{"compound": "tetragonal KSe8", "space_group": "I-4m2, #119", "method": "rev-vdW-DF2", "remark": "doubtful: it relaxed to a cell whose proportions differ from the given one's by over 8%", "volume [Å³ per atom]": 33.4}
{"compound": "Ti2RuNiAl2", "space_group": "P-6m2", "method": "GGA-PBEsol", "remark": "without LO-TO splitting", "top optical phonon [cm⁻¹]": 377}
{"compound": "tetragonal LiClF4", "space_group": "I-4, #82", "method": "r²SCAN", "volume [Å³ per atom]": 14.4}
{"compound": "monoclinic In5N2AsSb2", "space_group": "Cm, #8", "method": "GGA-PBEsol", "remark": "without LO-TO splitting", "top optical phonon [cm⁻¹]": 506}
{"compound": "rhombohedral FrFeF6", "space_group": "R-3m, #166", "system": "using the FrRuF6 cell parameters", "method": "HSE", "remark": "doubtful: two programs disagree under PBEsol", "largest spin moment on one atom [μB]": 2.630}
{"compound": "In2SnGeTe4", "space_group": "P2/m", "method": "GGA-PBEsol", "lattice constant a [Å]": 7.482, "lattice constant b [Å]": 4.354, "lattice constant c [Å]": 7.497, "density [g/cm³]": 6.707, "mean distance to the nearest neighbour [Å]": 3.022, "β of the conventional cell [°]": 109.2}
{"compound": "monoclinic InGaAl2Sb3As", "space_group": "Cm, #8", "method": "optB88-vdW", "remark": "doubtful: it includes the strain energy of another functional's geometry", "energy of formation [eV per atom]": -0.25}
{"compound": "wurtzite ZnTe", "system": "under biaxial strain of +1.5% in the (10-10) plane, other dimensions fixed", "lab value": "ZnTe (P63mc): band gap 2.3 eV (nanostructure, micro-photoluminescence of single nanowires at room temperature)", "method": "GGA-PBEsol", "theoretical band gap [eV]": 1.07}
{"compound": "wolframite-type ScNbO4", "space_group": "P2/c", "method": "GGA-PBEsol", "lowest optical phonon at the zone centre (negative if imaginary) [cm⁻¹]": 136.4, "mean electronic relative permittivity": 5.471, "long-wavelength refractive index (mean over directions)": 2.339}
{"compound": "monoclinic Si3C2", "space_group": "Cm, #8", "system": "-1.6% biaxial strain parallel to (001)", "method": "r²SCAN", "lattice constant a [Å]": 17.68, "lattice constant b [Å]": 2.892, "lattice constant c [Å]": 4.721, "density [g/cm³]": 3.080, "mean distance to the nearest neighbour [Å]": 1.841, "shortest distance from Si to its first shell of neighbours [Å]": 1.827}
{"compound": "cubic Y2Sc6N", "space_group": "Fm-3m, #225", "method": "r²SCAN", "theoretical band gap [eV]": 0.00}
{"compound": "trigonal Ga2AlN2As", "space_group": "P3m1, #156", "method": "r²SCAN", "volume [Å³ per atom]": 14.3}
{"compound": "L12 Ni3Co", "space_group": "Pm-3m, #221", "system": "+0.8% biaxial strain parallel to (001)", "method": "GGA-PBEsol", "volume [Å³ per atom]": 10.5}
{"compound": "rhombohedral Ta3Sb2", "space_group": "R-3m, #166", "method": "r²SCAN", "density of states within about 0.2 eV of the Fermi level [states/eV per atom]": 0.548}
{"compound": "tetragonal Lu4Ir2AgAuC2", "space_group": "I4/mmm, #139", "system": "under +1.12% shear between [100] and [001]", "method": "r²SCAN", "remark": "without LO-TO splitting", "top optical phonon [cm⁻¹]": 997}
{"compound": "MgO2", "space_group": "Pa-3", "method": "GGA-PBEsol", "remark": "without LO-TO splitting", "top optical phonon [cm⁻¹]": 906}